DFT results

Experimentally, unstrained GeSe (Pnma) has a volume of 22.91 Å³/atom (diffraction). When α-germanium selenide in Pnma, orthorhombic (-1% biaxial strain in the (001) plane) is calculated with rVV10, the volume is 24.8 Å³/atom.

When GaI4NaRb2 in P2/m, monoclinic is calculated with PET-OMat-S (machine-learned potential), the volume is 43.7 Å³/atom.

We ran r2SCAN+rVV10 on Co2MgMn in P4/mmm, tetragonal (-1.5% biaxial strain in the (001) plane) and found that its volume is 12.2 Å³/atom.

We ran DFT (PBEsol) on SiTaZr in P4/nmm, tetragonal and found that its volume is 17.8 Å³/atom.

We ran rVV10 on Al2S2Se in C2/m, monoclinic and found that its volume is 22.1 Å³/atom.

We ran hybrid DFT (HSE06) on Ag8HgSr2Zn in P-6m2, hexagonal and found that its volume is 22.4 Å³/atom.

When Ge3Si in Pmma, orthorhombic (+3% biaxial strain in the (010) plane) is calculated with GFN1-xTB (tight binding), the volume is 24.7 Å³/atom.

We ran MS-PBEl on BaCuLiO4Sr in Pmmm, orthorhombic and found that its volume is 14.6 Å³/atom.

We ran DFT (PBEsol) on CuFeInTi in F-43m, cubic (remark: not the ground state) and found that its volume is 14.3 Å³/atom.

We ran DFT (PBEsol) on BaPtZn2Ga in I4mm and found that its volume is 20.8 Å³/atom.

We ran DFT (PBEsol) on TeTi5 in Cmmm, orthorhombic (at 8 GPa) and found that its volume is 16.1 Å³/atom.

We ran OFR2 on Au2CdMg5Pt4 in I4/mmm, tetragonal and found that its volume is 16.1 Å³/atom.

When Hf3SeTe2 in R32, rhombohedral is calculated with HISS, the volume is 21.8 Å³/atom.

We ran PET-OMat-S (machine-learned potential) on GeLi2S4Sn in I-42m, tetragonal and found that its volume is 20.8 Å³/atom.

We ran DFT (r2SCAN) on Br2Cl2CsOTa in C2, monoclinic and found that its volume is 28.5 Å³/atom.

When Hg4Se4SnTe2Zn in Cm, monoclinic (at 4 GPa) is calculated with DFT (r2SCAN), the volume is 26.8 Å³/atom.